At the PBE level, FeAl2B6 [C2/m] (remark: doubtful: it includes the strain energy of another functional's geometry) shows an E_f of -0.07 eV/atom. At the PBE level, SnGe3Te4 [No. 166] shows a second-order elastic constant C13 of 29.91 GPa, a second-order elastic constant C33 of 78.56 GPa, a second-order elastic constant C44 of 52.80 GPa, a Voigt-Reuss-Hill Poisson ratio ν_VRH of 0.182, a longitudinal sound velocity vl (polycrystalline) of 3.966 km/s and a polycrystalline transverse sound velocity of 2.471 km/s. Experiment gives Ge0.75Sn0.25Te (alloy, R3m) a longitudinal speed of sound of 3 km/s (resonant ultrasound spectroscopy) and a transverse speed of sound of 1.6 km/s (resonant ultrasound spectroscopy). Experiment gives SnGe3Te4 (alloy, R3m) a Poisson's ratio of 0.29 (resonant ultrasound spectroscopy at room temperature). At the RPBE level, BaBiO3 [Pm-3m] shows a cell volume per atom of 17.7 Å^3/atom. As measured, BaBiO3 (C2/m) has a volume of 16.35 Å³/atom (diffraction). According to HSE06, Sc2InN3 [I4/mmm] has a theoretical lowest direct band-gap energy E_dir of 1.670 eV. At the PBE level, Ge3Si7 [No. 160] shows an E_f of 0.02 eV/atom. At the MACE-MPA-0 (machine-learned potential) level, Nb3Zn [No. 25] shows a cell volume per atom of 17.4 Å^3/atom. According to AM05, wurtzite BeTe (remark: without LO-TO splitting) has a highest phonon wavenumber at q = 0 (without LO–TO splitting) of 528 cm⁻¹. Experimentally, BeTe (F-43m) has a highest zone-centre phonon of 461 cm⁻¹ (film, Raman scattering). According to r2SCAN, ReFePt2 [No. 47] (remark: not the ground state) has a theoretical E_gap of 0.00 eV. According to PET-OMat-S+D3(BJ) (machine-learned potential), GaTaC2 [No. 186] (on the lattice of GaVC2) (remark: without LO-TO splitting) has a highest phonon wavenumber at q = 0 (without LO–TO splitting) of 866 cm⁻¹. According to PBE, MnP-type PtGe [Pnma] (+3.6% shear strain between [001] and [100]) has a D(E) averaged from about 0.2 eV below to about 0.2 eV above EF of 0.257 states/eV per atom, a strain energy of 5.205 meV per atom and a shear stress component of 2.742 GPa. According to PBEsol, CoNiAl2 [No. 123] (at 6 GPa) has an a of 2.795 angstrom, a unit-cell parameter c of 5.713 angstrom, a calculated density of 6.386 g/cm3 and a nearest-neighbor distance averaged over all atoms of 2.432 angstrom. At the LDA level, Cu3TaSe2S2 [No. 35] (+2% biaxial strain in the (001) plane, other dimensions held) shows a strain energy of 5.727 meV per atom and an average in-plane stress (tensile positive) of 2.292 GPa.